Simulation summary

crystal; symmetry; expt.; theory; result
RbLi₂ScSb₂; P3̄m1; -; r²SCAN+rVV10; "calculated direct gap E_g^dir 0.71 eV; calculated band gap with SOC 0.51 eV"
KLuS₂; R3̄m; optical gap = 4.03 eV (at room temperature, by photoluminescence excitation, on Eu-doped single-crystalline platelets); HSE06 hybrid DFT; "calculated direct gap E_g^dir 4.26 eV; calculated band gap with SOC 3.27 eV"
Cd₂(CN₂)F₂; C2/m; -; HSE06 hybrid DFT; "calculated direct gap E_g^dir 3.82 eV; calculated band gap with SOC 3.47 eV"
Rb₅KO₃; P2/m; -; HSE06 hybrid DFT; "calculated direct gap E_g^dir 2.83 eV; calculated band gap with SOC 2.79 eV"
C₁₀H₁₀N₈O₆S; C2/c; -; HSE06 hybrid DFT; "calculated direct gap E_g^dir 4.27 eV; calculated band gap with SOC 4.27 eV"
C20H20CoN6O10; P-1; -; r²SCAN+rVV10; calculated direct gap E_g^dir 0.78 eV
BaCa₂RhO₅; Immm; -; HSE06 hybrid DFT; calculated direct gap E_g^dir 1.58 eV
C8H16CdCl4N6O2; P-1; -; r²SCAN+rVV10; calculated direct gap E_g^dir 4.10 eV
AgBi₂InSe₅; Cmc2₁; -; HSE06 hybrid DFT; "calculated direct gap E_g^dir 1.39 eV; calculated band gap with SOC 1.05 eV; calculated smallest direct gap including spin–orbit coupling (SOC) 1.05 eV"
Sr₂PdPtO₆; R3̄; -; HSE06 hybrid DFT; "calculated direct gap E_g^dir 1.28 eV; calculated band gap with SOC 1.19 eV; calculated smallest direct gap including spin–orbit coupling (SOC) 1.29 eV"
Ba₃PbBi₆Se₁₃; P2₁/m; -; r²SCAN+rVV10; "calculated direct gap E_g^dir 0.81 eV; calculated band gap with SOC 0.46 eV"
beta-FeMoO₄; C2/m; -; HSE06 hybrid DFT; calculated direct gap E_g^dir 2.28 eV